Computed values

According to r²SCAN, NpAu₂Si₂(100) (I4/mmm, #139) (4.2 Å film) has a calculated energy gap of 0.00 eV.
According to GGA-PBEsol, a neutral Se-site vacancy (V(Se)) in Nb₄GaTe₆Se₂ (Imm2, #44) (26-atom cell) (remark: doubtful: the average over energy may be far from the value at the Fermi level itself, and can even change the other way) has a density of electronic states g(E) within roughly 0.4 eV on either side of the Fermi level of 0.522 states/eV per atom.
At the DFT-LDA level, a Pd atom occupying a Rh lattice site (Pd(Rh)) (next to 4 Mg, 6 Rh and 4 Ti) in MgTi₂Rh₃ (P4/mmm, #123) (1 in 12) shows a density of electronic states g(E) within roughly 0.4 eV on either side of the Fermi level of 0.856 states/eV per atom.
At the GGA-PBEsol level, ZnCd₇SeTe₇ (Pmm2, #25) shows a harmonic mean of the directional hole effective masses of 0.138 m_0, a median optical transition energy E_med of 4.069 eV and an alloy formation enthalpy from the Pmm2 parent compounds Zn₈SeTe₇ and Cd₈SeTe₇ of 10.69 meV/atom.
At the HSE06+D3(BJ) level, neutral interstitial Se (Seᵢ) in ZrSe₂Br₂ (P1̄, #2) (30-atom cell) shows a calculated width of the largest electronic gap close to E_F of 1.835 eV and a calculated E_LUMO − E_HOMO of 1.835 eV.
At the GGA-PBEsol level, CaScNi₂Al₄ (Amm2, #38) shows a calculated energy gap of 0.00 eV.
At the GGA-PBEsol level, AgInSeTe(010) (Cc, #9) (4.4 Å film) shows a γ_surf of 0.27 J/m².
According to DFT-LDA, ScAl₅N₆(101̄0) (P31m, #157) (14.3 Å film) (remark: doubtful: it includes the strain energy of another functional's geometry) has a γ_surf of 2.60 J/m².
According to r²SCAN, a Ba atom occupying a Rb lattice site (Ba(Rb)) in Rb₂K₂CdP₂ (R3̄m, #166) (1 in 8) has a unit-cell edge length a of 5.839 Å, a lattice parameter c of 27.12 Å, an avg. dopant–NN distance (9 neighbors) of 3.610 Å and a volume change per atom of -0.501 %.
According to SOGGA11, a neutral Ta-on-Al antisite (Ta(Al)) in TaPd₆Al (P4/mmm, #123) (32-atom cell, from the pure elements) has a ΔE_f of 1.57 eV.
According to GGA-PBEsol, Ti₆C₃O₂(110) (C2/m, #12) (4.3 Å film) has an E_vac − E_F of 3.25 eV.
At the HSE level, Ba₂NbN₃(001) (C2/c, #15) (13.1 Å film) shows a calculated energy gap of 2.85 eV.
At the r²SCAN level, Ag6Al (R-3) shows a unit-cell edge length a of 7.633 Å, a lattice parameter c of 7.059 Å, a crystallographic density D_x of 9.430 g/cm3, a mean nearest-neighbor separation of 2.822 Å and a mean bond length at the Ag site for 12-fold coordination of 2.887 Å.
At the HSE level, MnBiVO₅ (P1, #1) shows a calculated width of the largest electronic gap close to E_F of 3.428 eV, a calculated E_LUMO − E_HOMO of 3.428 eV and a maximum site-projected spin moment of 4.381 μ_B. When MnBiVO5 (P-1) is measured, the band gap is 1.8 eV (powder, diffuse reflectance).
At the r²SCAN level, a Pb atom occupying a Sn lattice site (Pb(Sn)) (site 3 of 3) in Ca₂Ag₃AlSn₄ (C222, #21) (1 in 12) shows a density of electronic states g(E) within roughly 0.4 eV on either side of the Fermi level of 0.209 states/eV per atom.
At the HSE level, As substituting for Te (next to 3 Hf) in a sheet of Hf2TiSe2Te4 (1 in 12) shows a density of electronic states g(E) within roughly 0.4 eV on either side of the Fermi level of 0.111 states/eV per atom.
At the GGA-PBEsol level, the (100) surface of BaBiS2F (P4/nmm) (10.3 Å film) shows a γ_surf of 0.54 J/m².
At the HSE12+SOC level, a sheet of Pt2SSe2Te (P21) (4 layers) (remark: doubtful) shows an electron affinity (EA) of 5.19 eV.
According to DFT-LDA, a P atom occupying a Se lattice site (P(Se)) (next to 1 Ca, 4 Mg and 1 Mn) in CaMg₂MnSe₄ (Fmmm, #69) (1 in 16) has a net spin magnetization integrated over the cell of 0.993 μ_B and a maximum site-projected spin moment of 4.300 μ_B.
According to r²SCAN, Pb2OPo (P4/nmm) has a cell volume per atom of 28.1 Å^3/atom.
At the DFT-LDA level, Fe₁₃Si₃ (Pm3̄m, #221) shows a density of electronic states g(E) within roughly 0.4 eV on either side of the Fermi level of 1.068 states/eV per atom, a spin polarization around the Fermi energy of 24.34 % and a maximum site-projected spin moment of 2.305 μ_B.
According to PBEsol+SOC, Fe2Co2Al (R-3m) has a density of electronic states g(E) within roughly 0.2 eV on either side of the Fermi level of 0.558 states/eV per atom, a maximum site-projected spin moment of 2.394 μ_B and a largest single-atom μ_orb (magnitude) of 0.052 μ_B.
At the HSE level, the (11-20) surface of YRhAl4Ge2 (R-3m) (8.2 Å film) shows a calculated energy gap of 0.00 eV.
According to HISS, YNi₄In (F4̄3m, #216) has a density of electronic states g(E) within roughly 0.4 eV on either side of the Fermi level of 0.461 states/eV per atom.
At the r2SCAN+D3(BJ)-ATM level, Ca₅Pd₂(001) (C2/c, #15) (11.3 Å film) shows an E_vac − E_F of 2.91 eV.
At the DFT-LDA level, a film, in (0001) orientation, of RuIr₂Co₂ (about 10 Å thick (on the ordered crystal's own axes)) shows a density of electronic states g(E) within roughly 0.2 eV on either side of the Fermi level of 1.509 states/eV per atom, a spin polarization around the Fermi energy of -5.89 % and a maximum site-projected spin moment of 1.036 μ_B.
At the GGA-PBEsol level, Pb₂HgS₃(100) (C2/m, #12) (18.0 Å film) shows a calculated min. direct gap of 0.799 eV.
At the PBEsol+DMFT level, a film, in (111) orientation, of Mn₃Rh (about 8 Å thick, with Ir for the outermost Mn) shows a largest long-lived d-shell local moment in the paramagnetic state of 1.021 μ_B, a largest instantaneous d-shell magnetic moment of 2.294 μ_B and a quasiparticle mass enhancement of 1.682.
At the GGA-PBEsol level, the (001) surface of EuCrO3 (Pnma) (8.0 Å film) (remark: not the ground state) shows a spin polarization around the Fermi energy of 100 % and a maximum site-projected spin moment of 6.379 μ_B.
According to HSE, CsCaHF₂ (P4/mmm, #123) has a calculated width of the largest electronic gap close to E_F of 5.576 eV and a calculated E_LUMO − E_HOMO of 5.576 eV.
At the HSE level, a Pb atom occupying an As lattice site (Pb(As)) in Cu₅SnAs (P4/mmm, #123) (1 in 4) (remark: doubtful) shows a ΔE_sub of 1.54 eV.
According to GGA-PBEsol, LiSnS₂ (R3̄m, #166) has a density of electronic states g(E) within roughly 0.2 eV on either side of the Fermi level of 0.334 states/eV per atom and a mean magnitude of the group velocity on the Fermi surface of 5.305 10⁵ m/s.